DFT results

Formula; Space group; System; experimental value; Functional; Remark; Result
PuIn2; Cmmm; +2.25% biaxial strain in the (100) plane; -; TASK; not the ground state; calculated Eg 0.00 eV
LiZrCoPb; P42/mmc; -; -; HSE12; -; calculated Eg 0.00 eV
orthorhombic boron nitride; Fmm2; sheared by +1.5% between the [100] and [010] axes; -; GFN1-xTB (tight binding); -; conduction-band effective mass 0.95 mₑ
Sn3CGe2; P-4m2; +0.75% uniaxial strain along [001]; -; r2SCAN; -; "unit-cell edge length a 4.059 Å; c-axis length 17.57 Å; D_calc 5.887 g cm⁻³; average nearest-neighbour interatomic distance 2.463 Å; d_min(Sn–first shell) 2.332 Å; maximum first-shell bond length around tin 2.603 Å"
cubic Li2RhGa; F-43m; -1.2% isotropic strain within the (001) plane; unstrained Li2RhGa (F-43m): volume = 13.72 Å³/atom (diffraction); PBEsol; -; volume per atom 13.0 Å³/atom
Pb2SnSTe2; I4/mmm; at 4.5 GPa; -; r2SCAN; -; "unit-cell edge length a 4.372 Å; c-axis length 18.36 Å; D_calc 7.764 g cm⁻³; average nearest-neighbour interatomic distance 2.976 Å"
y-yttrium disilicate; -; +1% isotropic strain within the (010) plane; -; r2SCAN; -; "ΔE vs. the undeformed cell 1.229 meV atom⁻¹; avg. in-plane stress (+ = tension) 1.797 GPa"
orthorhombic AgCNS; Pnnm; [001] axis strained uniaxially by -2%; -; r2SCAN; -; "mh* (harmonic average over directions) 0.913 mₑ; ΔE vs. the undeformed cell 0.353 meV atom⁻¹; stress along the uniaxial loading direction (positive for tension) -0.211 GPa"
hexagonal GdIn2; P6/mmm; -; -; MACE-MPA-0 (machine-learned potential); -; volume per atom 26.3 Å³/atom
tetragonal Cs2RhI5; P4/mmm; -; -; SevenNet-0 (machine-learned potential); -; formation enthalpy -1.06 eV atom⁻¹
orthorhombic MgBeZn2Se4; Aem2; -; -; HSE06; -; calculated Eg 3.13 eV
monoclinic Na2PbGe2Te4; C2/m; -; -; r2SCAN; -; formation enthalpy -0.47 eV atom⁻¹
tetragonal TaZnGa2; P4/mmm; lattice fixed to that of TaZnAl2; -; BEEF-vdW; -; near-Fermi-level density of states (DOS, window half-width ≈ 0.2 eV) 0.514 states/eV per atom
trigonal Cr2PdTe6; P-31m; under 4 GPa pressure; -; HSE06; -; "near-Fermi-level density of states (DOS, window half-width ≈ 0.2 eV) 0.272 states/eV per atom; spin polarisation near the Fermi level 14.68 %; largest atomic spin magnetic moment 3.061 Bohr magnetons"
rhombohedral PbB2ZrO6; R-3; -; -; PBEsol; -; "lowest q = 0 optical phonon frequency ν_opt (minus sign if imaginary) 79.38 cm^-1; ε∞ (isotropic average) 4.322; n∞ (orientational average) 2.079; linear birefringence (e-ray index minus o-ray index) -0.118"
trigonal TiNbC; P3m1; P3m1 atomic arrangement with 25% mixed pairs; -; SOGGA11; -; formation enthalpy -0.74 eV atom⁻¹